Calculated properties

With PBEsol, we obtain for Ni7Sn (Fm-3m) (at 4.5 GPa) a lattice parameter a of 7.107 angstrom, a crystallographic density D<sub>x</sub> of 9.800 g/cm^3, an average nearest-neighbour interatomic distance of 2.513 angstrom, a distance from tin to the closest atom in its first coordination shell of 2.513 angstrom, a longest Sn–X distance (X = first-shell neighbor) of 2.513 angstrom and a relative volume variation of -2.091 %.
Calculations on ZrSe<sub>3</sub> (P2<sub>1</sub>/m) with HSE06+D3 yield a lattice parameter a of 5.401 angstrom, a unit cell dimension b of 3.748 angstrom, a c of 9.634 angstrom, a crystallographic density D<sub>x</sub> of 5.634 g/cm^3, an average nearest-neighbour interatomic distance of 2.528 angstrom and a conventional unit cell angle β of 97.28 °. In the lab, it shows a = 5.411, b = 3.749, c = 9.44 Å (on the paper's own axes).
With PBEsol, we obtain for Ti2FeCo2 (Immm) (+1% uniaxial strain along [001]) a lattice parameter a of 3.851 angstrom, a unit cell dimension b of 4.684 angstrom, a c of 7.093 angstrom, a crystallographic density D<sub>x</sub> of 6.995 g/cm^3, an average nearest-neighbour interatomic distance of 2.322 angstrom and a distance from iron to the closest atom in its first coordination shell of 2.287 angstrom.
Calculations on Ca<sub>2</sub>H<sub>3</sub>Br (P-3m1) (+0.8% axial strain in the [0001] direction) with HSE06 yield a lattice parameter a of 3.902 angstrom, a c of 6.935 angstrom, a crystallographic density D<sub>x</sub> of 2.961 g/cm^3, an average nearest-neighbour interatomic distance of 2.447 angstrom, a distance from hydrogen to the closest atom in its first coordination shell of 2.266 angstrom and a longest H–X distance (X = first-shell neighbor) of 2.590 angstrom. Measurements on unstrained Ca2H3Br (P-3m1) find a = 3.914, c = 6.97 Å (cell quoted from ICSD entry 420928).
With PBEsol, we obtain for Fe<sub>2</sub>Mn (P-3m1) a lattice parameter a of 3.941 angstrom, a c of 2.381 angstrom, a crystallographic density D<sub>x</sub> of 8.639 g/cm^3 and an average nearest-neighbour interatomic distance of 2.381 angstrom.
With r2SCAN, we obtain for K2Ag (P6/mmm) a lattice parameter a of 5.859 angstrom, a c of 3.826 angstrom, a crystallographic density D<sub>x</sub> of 2.716 g/cm^3 and an average nearest-neighbour interatomic distance of 3.530 angstrom.
With PBEsol, we obtain for AgSnBi<sub>2</sub>Te<sub>4</sub> (P2/m) (P = 2 GPa) a lattice parameter a of 7.444 angstrom, a unit cell dimension b of 4.363 angstrom, a c of 7.551 angstrom, a crystallographic density D<sub>x</sub> of 8.296 g/cm^3 and an average nearest-neighbour interatomic distance of 3.013 angstrom.
With r2SCAN, we obtain for V4SnC2Se (P-6m2) a lattice parameter a of 3.156 angstrom, a c of 11.95 angstrom, a crystallographic density D<sub>x</sub> of 6.853 g/cm^3 and an average nearest-neighbour interatomic distance of 2.225 angstrom.
With r2SCAN, we obtain for orthorhombic URe<sub>2</sub> a lattice parameter a of 5.841 angstrom, a unit cell dimension b of 8.899 angstrom, a c of 8.255 angstrom, a crystallographic density D<sub>x</sub> of 18.90 g/cm^3, an average nearest-neighbour interatomic distance of 2.611 angstrom and a distance from uranium to the closest atom in its first coordination shell of 2.698 angstrom. As measured, it has a = 5.6, b = 9.18, c = 8.46 Å (diffraction, on the paper's own axes).
With PBEsol, we obtain for MgCo<sub>2</sub>O<sub>4</sub> (Fd-3m) a lattice parameter a of 8.068 angstrom, a crystallographic density D<sub>x</sub> of 5.215 g/cm^3 and an average nearest-neighbour interatomic distance of 1.912 angstrom. Measurements on MgCo2O4 (Fd-3m) find a = 8.13 Å (H1_1 (spinel type), diffraction).
With HSE06, we obtain for Cs<sub>2</sub>SiF<sub>6</sub> (Fm-3m) (ε<sub>biax</sub> = +2% in the (111) plane) a lattice parameter a of 9.072 angstrom, a crystallographic density D<sub>x</sub> of 3.633 g/cm^3, an average nearest-neighbour interatomic distance of 2.033 angstrom, a distance from silicon to the closest atom in its first coordination shell of 1.698 angstrom, a longest Si–X distance (X = first-shell neighbor) of 1.698 angstrom and a strain component in the direction normal to (111) of -1.937 %. As measured, unstrained Cs2SiF6 (Fm-3m) has a = 8.89 Å.
With HSE06, we obtain for CaIn2Te4 (I422) (-4.5% biaxial strain in the (001) plane) a lattice parameter a of 7.863 angstrom, a c of 7.203 angstrom, a crystallographic density D<sub>x</sub> of 5.818 g/cm^3, an average nearest-neighbour interatomic distance of 2.881 angstrom, a distance from indium to the closest atom in its first coordination shell of 2.800 angstrom and a longest In–X distance (X = first-shell neighbor) of 2.800 angstrom.